DFT results

At the r²SCAN level, substitutional Hg on the Ga site (HgGa) (next to 2 Al and 3 Ga) in LaGa₆Al in P4/mmm, #123 (sublattice concentration 1/24) shows a DOS near E_F (about ±0.4 eV) of 0.326 states/eV per atom.
According to GGA-PBEsol, face-centered cubic Zr has a DOS near E_F (about ±0.2 eV) of 1.426 states/eV per atom and a mean carrier speed at the Fermi energy of 5.069 10⁵ m/s.
According to HLE17, TaNbCu2Al2 in Amm2 has a DOS near E_F (about ±0.4 eV) of 0.734 states/eV per atom.
According to r²SCAN, the SrAg₅In (100) surface in I4̄m2, #119 (7.2-Å-thick slab) has an average distance from each atom to its closest neighbor of 2.835 Å, a slab thickness d between the centres of the outermost atoms of 6.174 Å and a min. internuclear distance of 2.766 Å.
According to GGA-PBEsol, a neutral vacant Nb site (VNb) (next to 2 Cu, 10 Nb and 2 Ni) in Nb₆NiCu in I4/mmm, #139 (32-site supercell, all Δμ = 0 relative to the elemental phases) has an E_f of 2.64 eV.
At the r²SCAN level, the Y₄ZnC₂Bi (112̄0) surface in P6̄m2, #187 (9.1-Å-thick slab) shows an average distance from each atom to its closest neighbor of 2.444 Å, a slab thickness d between the centres of the outermost atoms of 8.499 Å and a min. internuclear distance of 2.287 Å.
At the r2SCAN+SOC level, ZrTaSi in I4/mmm, #139 shows a DOS near E_F (about ±0.2 eV) of 0.475 states/eV per atom.
At the HSE03 level, USbTe in P4/nmm shows a computed band-gap energy of 0.00 eV. In the lab, it shows a band gap of 0 eV (a metal, no gap).